Simulation summary

Sc₃CrO₆ (space group R-3) by DFT (r2SCAN) -> crystal density 4.14 g/cm^3, decomposition energy ΔEd (compound minus competing phases) -6 meV atom⁻¹, cohesive energy 6.76 eV/atom
Sc₄Fe₃Ga₁₆ (space group P4/mmm) by DFT (r2SCAN) -> largest local moment 1.96 μB, μ0M 0.00 T, Fermi-level spin polarization magnitude 0.00 %, magnetic energy difference ΔE = E_other − EFM (lowest-energy other order) -75 meV per magnetic atom
Sr4PI5 (space group C2/m) by an estimate of Ce³⁺'s light (r2SCAN+U ΔSCF and a learned potential's force constants, scaled to measurement) -> estimated photon energy of 5d → 4f emission from trivalent cerium 2.37 eV
Ca₅Pb₂SnBr₁₆ (space group Cm) by HSEsol -> calculated electronic band gap 3.68 eV
Pr₂TeO₆ (space group P2₁2₁2₁) by DFT (r2SCAN) -> average volume per atom 14.8 Å³/atom
Ca₂Pd₄Al₃ (space group Cmce) by DFT (r2SCAN) -> formation energy from the elements -0.84 eV/atom
PaOsAl₂ (space group P2₁/m) by DFT (r2SCAN) -> bulk modulus 142 GPa
ScAuGe (space group P6₃mc) by DFT-PBEsol -> average volume per atom 18.2 Å³/atom [observed: volume = 18.34 Å³/atom (diffraction)]
CaZrP₂ (space group R-3m) by DFT (r2SCAN) -> average volume per atom 21.3 Å³/atom
Fe₂MnAl(100) surface (space group I4/mmm) by DFT (r2SCAN) -> electron work function 4.16 eV
KSbO₃ (space group R-3) by G₀W₀@r2SCAN -> calculated G0W0 band gap 5.58 eV
Na3W4O12 (space group Im-3) by DFT (r2SCAN) -> bulk modulus 156 GPa
Zr₃Zn₂O(111) surface (space group P4₁32) by RPBE -> energy of hydrogen adsorption with the revised Perdew–Burke–Ernzerhof (RPBE) functional -1.04 eV
wolframite-type InNbO₄, Cu interstitial by the study of a defect (r2SCAN, against HSE06's band edges, with one trapped carrier's self-interaction removed) -> energy of formation of the defect with the Fermi energy at the gap centre, in the growth limit that favours it 1.34 eV, formation energy of interstitial Cu at mid-gap, referenced to elemental Cu 1.34 eV
BaIn2Te2S2 (space group Cccm) by r2SCAN+rVV10 -> magnetization M 0.00 Bohr magnetons per atom
Fe₅Co₄ (space group I4/mmm) by DFT (r2SCAN) -> magnetization M 2.44 Bohr magnetons per atom
ScGaO₃ (space group P6₃cm) by DFT (r2SCAN) -> crystal density 4.96 g/cm^3, decomposition energy ΔEd (compound minus competing phases) 0 meV atom⁻¹, cohesive energy 6.02 eV/atom
tetradymite-type Bi2Te2Se (space group R-3m) by rev-vdW-DF2 -> crystal density 7.59 g/cm^3, decomposition energy ΔEd (compound minus competing phases) -10 meV atom⁻¹ [observed: density = 7.5 g/cm³ (kawazulite)]
Ag₂MgGeO₄(010) surface (space group Pc) by DFT (r2SCAN) -> ionisation energy 5.39 eV
BaLa2O4 (space group Pnma) by HSE06 with spin-orbit coupling where it matters, at 300 K -> density of states effective mass for electrons mde with the HSE06 hybrid functional 0.83 m_0
Pd6Ag2S (space group Fm-3m) by DFT (r2SCAN) -> bulk modulus 145 GPa
monoclinic ZrO₂ (space group P2₁/c), Ca substitutional on Zr by the study of a defect (r2SCAN, against HSE06's band edges) -> energy of formation of the defect with the Fermi energy at the gap centre, in the growth limit that favours it 0.45 eV
ordered In₀.₅Al₀.₅N (space group P3m1) by DFT (r2SCAN) -> crystal density 5.46 g/cm^3, decomposition energy ΔEd (compound minus competing phases) 128 meV atom⁻¹, cohesive energy 4.63 eV/atom
Cd24Be7SnO32 (space group Cm) by hybrid DFT (HSE06) -> formation energy from the elements -1.37 eV/atom